MEAM (force field) gives hexagonal close-packed magnesium metal (-3% biaxial strain in the (0001) plane) a volume per atom of 22.2 A^3/atom. In the lab, unstrained Mg (P63/mmc) shows a volume of 23.79 Å³/atom (diffraction).

PET-OMAD-S (machine-learned potential) predicts that zinc-blende cadmium sulphide (at 2 GPa) has a volume per atom of 24.0 A^3/atom. Measurements on CdS (F-43m) at ambient pressure find a volume of 24.81 Å³/atom (diffraction).

PBEsol gives hafnium titanium carbide (HfTiC) (R3m, no. 160) a volume per atom of 14.4 A^3/atom.

RPBE predicts that alpha-aluminum (+1% uniaxial strain along [110]) has a volume per atom of 16.8 A^3/atom. In experiments on unstrained Al (Fm-3m), the volume is 16.60 Å³/atom (diffraction).

PBE gives GaAl2PN2 (Cm) a volume per atom of 13.9 A^3/atom.

PBEsol predicts that LaZn intermetallic (Pm3̄m, no. 221) (at 4 GPa) has a volume per atom of 23.5 A^3/atom. Experiment gives LaZn (Pm-3m) at ambient pressure a volume of 26.37 Å³/atom (diffraction).

PBEsol gives B2 LuAu (Pm3̄m, no. 221) a volume per atom of 21.0 A^3/atom. In experiments on LuAu (Pm-3m), the volume is 21.35 Å³/atom (diffraction).

PBEsol predicts that wurtzite zinc(II) oxide (P6₃mc, no. 186) (-0.8% biaxial strain in the (0001) plane) has a volume per atom of 11.7 A^3/atom. In experiments on unstrained ZnO (P63mc), the volume is 11.90 Å³/atom (293 K, diffraction).